Within rev-vdW-DF2, VFeBr6 (space group R3) (remark: not the ground state) is found to have a mean density of states in a window of roughly ±0.2 eV centred on E_F of 1.453 states/eV per atom, a spin polarisation in the vicinity of the Fermi level of 5.24 % and a maximum local spin moment of 3.542 μB. Within DFT-LDA, ordered Si1.5Ge0.5C (space group P3m1, trigonal) is found to have a mean density of states in a window of roughly ±0.2 eV centred on E_F of 0.176 states/eV per atom. HfZrCN(11-20) (space group R3m, rhombohedral) (t_film = 6.5 Å) was studied in DFT (PBEsol) (remark: doubtful), where its mean density of states in a window of roughly ±0.2 eV centred on E_F equals 0.508 states/eV per atom. Within DFT (PBEsol), Si2CGe(11-20) (space group R3m, rhombohedral) (t_film = 5.1 Å) is found to have a mean density of states in a window of roughly ±0.2 eV centred on E_F of 0.301 states/eV per atom. Within DFT (PBEsol), the (11-20) surface of WSiC2 (space group R3m) (9.3 Å film) is found to have a mean density of states in a window of roughly ±0.2 eV centred on E_F of 0.402 states/eV per atom. CoNi2Si6(100) (space group Immm, orthorhombic) (t_film = 7.6 Å) was studied in DFT (PBEsol), where its mean density of states in a window of roughly ±0.2 eV centred on E_F equals 0.260 states/eV per atom. Ni3Te2(001) (space group P2_1/m, monoclinic) (t_film = 15.2 Å) was studied in r2SCAN meta-GGA, where its mean density of states in a window of roughly ±0.2 eV centred on E_F equals 0.755 states/eV per atom. Within r2SCAN meta-GGA, C40 NbSi2(0001) (space group P6_222, hexagonal) (t_film = 6.6 Å) is found to have a mean density of states in a window of roughly ±0.2 eV centred on E_F of 0.851 states/eV per atom. Within r2SCAN meta-GGA, NiAs-type TiS is found to have a mean density of states in a window of roughly ±0.2 eV centred on E_F of 0.628 states/eV per atom and a Fermi velocity averaged over the Fermi surface of 2.705 10⁵ m/s. Heusler Ni2MnIn was studied in DFT (PBEsol), where its mean density of states in a window of roughly ±0.2 eV centred on E_F equals 0.695 states/eV per atom, its Fermi velocity averaged over the Fermi surface equals 4.629 10⁵ m/s, its spin polarisation in the vicinity of the Fermi level equals -34.83 % and its maximum local spin moment equals 3.686 μB. Experiment gives it an ordered moment of 3.7 μB (for Mn, 15 K, XMCD). LuLaTe6 (space group Amm2, orthorhombic) was studied in PBE+D3(BJ), where its mean density of states in a window of roughly ±0.2 eV centred on E_F equals 0.245 states/eV per atom. Within LDA (VWN), rocksalt TiN(001) (t_film = 6.4 Å) is found to have a mean density of states in a window of roughly ±0.2 eV centred on E_F of 0.418 states/eV per atom. Within r2SCAN meta-GGA, the (10-10) surface of Ti3Nb3Bi2 (space group R32) (10.8 Å film) is found to have a mean density of states in a window of roughly ±0.2 eV centred on E_F of 0.888 states/eV per atom. B20 NiSi(001) (t_film = 4.5 Å) was studied in vdW-DF2, where its mean density of states in a window of roughly ±0.2 eV centred on E_F equals 0.398 states/eV per atom. A two-dimensional structure of HfSeTe (space group P3m1, trigonal) (number of layers: 1) was studied in DFT (PBEsol), where its mean density of states in a window of roughly ±0.2 eV centred on E_F equals 0.234 states/eV per atom. The (100) surface of ScAg2 (space group I4/mmm) (8.9 Å film) was studied in DFT (PBEsol), where its mean density of states in a window of roughly ±0.2 eV centred on E_F equals 0.730 states/eV per atom.